Crystal	Symmetry	System	Functional	Remark	Atomic volume [Å3/atom]	observed
B4NAsSb2	R3m	-	DFT (LDA)	-	13.8	-
Na3ScCl6	P21/c	-0.8% biaxial strain in the (001) plane	PET-OMAD-S (machine-learned potential)	-	23.1	-
VHf2TaO8	Cmm2	-	DFT (r2SCAN)	-	11.8	-
PdTiGe	P4/nmm	-	SevenNet-l3i5 (machine-learned potential)	-	16.4	PdTiGe (P-62m): volume 15.52 Å³/atom (293 K, diffraction)
4H-SiC	P63mc	+3.6% biaxial strain in the (0001) plane	DFT-PBE	-	11.2	unstrained SiC (R3m): volume 10.36 Å³/atom (diffraction)
ordered ZnSe0.5Te0.5	P-6m2	-	MACE-MPA-0 (machine-learned potential)	-	21.7	-
Mn3AlC	Pm-3m	at 5 GPa	RPBE	-	11.0	-
monoclinic K2SnBr6	-	-1% biaxial strain parallel to (001)	SevenNet-l3i5 (machine-learned potential)	doubtful: it relaxed to a cell whose proportions differ from the given one's by over 8%	36.5	-